First-principles data

As₆Ga₅In₃P₂ (R3m), +1.2% [1-100]/[0001] shear strain
functional: hybrid DFT (HSE06)
calculated band gap: 0.65 eV

O₂S₃Sb₂Sr₂ (C2/m), +2.4% (001) biaxial strain
functional: DD-RSH-CAM
calculated band gap: 1.69 eV
experiment: unstrained O2S3Sb2Sr2 (P21/c): band gap = 2.44 eV (powder, diffuse reflectance)

CaCu₂Sn₂ (C2/m)
functional: HSEsol+SOC
calculated band gap: 0.00 eV

AlMo₃V₆Zn₂ (Immm)
functional: BEEF-vdW
calculated band gap: 0.00 eV

MgCN₂ (magnesium cyanamide) (P6₃/mmc), [1-100] axis strained uniaxially by -3.6%
functional: hybrid DFT (HSE06)
calculated band gap: 4.79 eV

TiMoGeSi3 (C2)
functional: DFT (r2SCAN)
calculated band gap: 0.00 eV

AgCuS (C2/m)
functional: vdW-DF-C09
calculated band gap: 0.00 eV
experiment: AgCuS (room-temperature orthorhombic (beta), Cmc21): band gap = 1.25 eV (powder, 300 K, diffuse reflectance)

CsScS2 (P63/mmc), -4.5% uniaxial strain along [1-100]
functional: hybrid DFT (HSE06)
calculated band gap: 2.35 eV

CsF₆NaSe (P312)
functional: r²SCAN0
calculated band gap: 6.79 eV

BaCa2LaNi (P4/mmm)
functional: hybrid DFT (HSE06)
calculated band gap: 0.00 eV

Cu₅In (C2/m), -1.5% (001) biaxial strain
functional: DFT (PBEsol)
calculated band gap: 0.00 eV

AsLi₂PSr₂ (P-6m2), lattice parameters set to Li₂Ba₂PAs values
functional: DFT (LDA)
calculated band gap: 0.87 eV

AsB₅N₂P₂ (I-4m2), [001] axis strained uniaxially by -1%
functional: TASK
calculated band gap: 0.45 eV

AlAs₂B₂P (Imm2), [010] axis strained uniaxially by -1%
functional: GW (G₀W₀@PBE)
calculated band gap: 1.22 eV

Ru₃SiZn₂ (Cmmm), lattice parameters set to Ru₃Al₂Si values
functional: hybrid DFT (HSE06)
calculated band gap: 0.00 eV

AlGa₃N₄ (R3m), [11-20] axis strained uniaxially by +1.6%
functional: DFT (LDA)
calculated band gap: 2.10 eV
experiment: AlGa3N4 (alloy, P63mc): band gap = 3.95 eV (film, 106 nm, 300 K, spectroscopic ellipsometry)

La₂PtSe (R-3m)
functional: rev-vdW-DF2
calculated band gap: 0.00 eV

Au4Pb4Bi3Sb (P-43m)
functional: SCAN
calculated band gap: 0.00 eV

KSr2AsO (P4/mmm)
functional: HSE12s
calculated band gap: 1.27 eV

GaAlN2 (P3m1), +2.4% biaxial strain in the (10-10) plane
functional: LC-ωPBE
calculated band gap: 9.13 eV

AlInS₃ (R3c)
functional: DSH
calculated band gap: 2.80 eV

Ta₅W₄ (P-3m1)
functional: mBEEF
calculated band gap: 0.00 eV

Sr3La3AlGa2Si3 (C2)
functional: HSEsol
calculated band gap: 0.00 eV

Cu₃S₂Tl (C2/m)
functional: hybrid DFT (HSE06)
calculated band gap: 1.21 eV

CaMg3Ta2N6 (P1), on the lattice of CaMg3As2N6
functional: hybrid DFT (HSE06)
calculated band gap: 4.13 eV

BCaKN₂ (I-4m2)
functional: hybrid DFT (HSE06)
calculated band gap: 2.52 eV

MgZnIn (F-43m), on the lattice of MgAuIn
functional: hybrid DFT (HSE06)
calculated band gap: 0.00 eV

AgSnGaF6 (P312), on the lattice of NaSnGaF6
functional: hybrid DFT (HSE06)
calculated band gap: 3.98 eV

PdTa₃ (Pm-3n)
functional: hybrid DFT (HSE06)
calculated band gap: 0.00 eV

AlLa (P6₃/mmc)
functional: hybrid DFT (HSE06)
calculated band gap: 0.00 eV
experiment: AlLa (Cmcm): band gap = 0 eV (a metal, no gap)

FePt₂Zn (P4/mmm)
functional: LDA (VWN)
calculated band gap: 0.00 eV

CuGe₂PdSr (I-4m2)
functional: WC
calculated band gap: 0.00 eV